Task: estimate the PBE result for 4H-Ge (P6<sub>3</sub>/mmc, no. 194) ((0001) plane strained biaxially by -3%).
Answer: volume 22.8 Å³/atom
Experimentally, unstrained Ge (Fd-3m) has a volume of 22.64 Å³/atom (298 K, diffraction).